scandium rhodium silicide (ScRh3Si7) (R-3c, no. 167)
functional: r2SCAN
dNN(Rh–Si): 2.42 Å
dNN(Sc–Rh): 3.03 Å

MgNaSbS3 (P2_1/m, no. 11)
functional: r²SCAN+rVV10
average volume per atom: 20.8 Å3/atom

C12H8Cl2N2O5 (P-1, no. 2)
functional: r²SCAN+rVV10
mean net atomic charge of C from Bader analysis: 0.34 e
mean net atomic charge of H from Bader analysis: 0.25 e
mean net atomic charge of O from Bader analysis: -0.93 e
mean net atomic charge of N from Bader analysis: -0.48 e
mean net atomic charge of Cl from Bader analysis: -0.20 e

Ni3Cr2VP6O24 (R3, no. 146)
functional: r²SCAN+U
Ni 3d orbital occupancy per atom: 8.1
centre of gravity of the occupied Ni 3d states with respect to the Fermi energy: -2.58 eV
Cr 3d orbital occupancy per atom: 4.0
centre of gravity of the occupied Cr 3d states with respect to the Fermi energy: -2.91 eV
V 3d orbital occupancy per atom: 2.9
centre of gravity of the occupied V 3d states with respect to the Fermi energy: -4.89 eV

lanthanum manganese silicide (LaMn2Si2) (I4/mmm, no. 139)
functional: r2SCAN
Drude plasma frequency: 2.47 eV
rms electron group velocity at EF: 2.76 ×10⁵ m/s
ρ·λ: 22.7 ×10⁻¹⁶ Ω m²
ħω_p,min: 2.23 eV
maximum plasma energy ħω_p: 2.90 eV
ρλ along the most favorable axis: 17.0 ×10⁻¹⁶ Ω m²

Pt2RhAl intermetallic (Cmmm, no. 65)
functional: r2SCAN
average volume per atom: 14.4 Å3/atom

Ti4Co2Ni3 intermetallic (C2/m, no. 12)
functional: r2SCAN
local magnetic moment on Co: -1.35 μ_B

OsTl2Br2Cl4 (C2/m, no. 12)
functional: r²SCAN+rVV10
maximum integrated spin magnetization within an atomic sphere: 1.13 μ_B

cesium rubidium thallium bromide (CsRb2TlBr4) (P2/m, no. 10)
functional: r²SCAN+rVV10
energy above the convex hull: 31 meV/atom
cohesion energy: 3.05 eV/atom
volumetric mass density: 4.22 g/cm³
energy of formation including the spin-orbit interaction: -1.691 eV/atom

Hf4Co intermetallic (I4/m, no. 87)
functional: r2SCAN
product of resistivity and electron mean free path along the least favourable axis: 17.0 ×10⁻¹⁶ Ω m²
spin polarization P of the electric current: 8 %

potassium lead fluoride (K4PbF6) (R-3c, no. 167)
functional: r2SCAN
average volume per atom: 19.3 Å3/atom

lithium thallium telluride (LiTlTe2) (I-42d, no. 122)
functional: r²SCAN+rVV10
enthalpy of formation: -0.52 eV/atom

Sc6CuSe3S2 (C2/m, no. 12)
functional: r2SCAN
product of resistivity and electron mean free path along the least favourable axis: 33.1 ×10⁻¹⁶ Ω m²

scandium tin germanide (Sc4SnGe2) (I-42d, no. 122)
functional: r2SCAN
real part of the dielectric function at 633 nm: 4.6
ε″(633 nm): 20

C4H3BrClN3 (P2_1/c, no. 14)
functional: r²SCAN+rVV10
dNN(H–N): 1.02 Å
dNN(C–H): 1.08 Å
dNN(C–N): 1.31 Å
NN C–C separation: 1.37 Å
dNN(C–Cl): 1.75 Å
dNN(C–Br): 1.88 Å

SrZrO3 (R-3)
functional: r2SCAN
hydrostatic bulk modulus: 120 GPa
measured: SrZrO3 (Pnma): bulk modulus = 157 GPa (powder, quoted from McKnight et al. and Knight and Bull)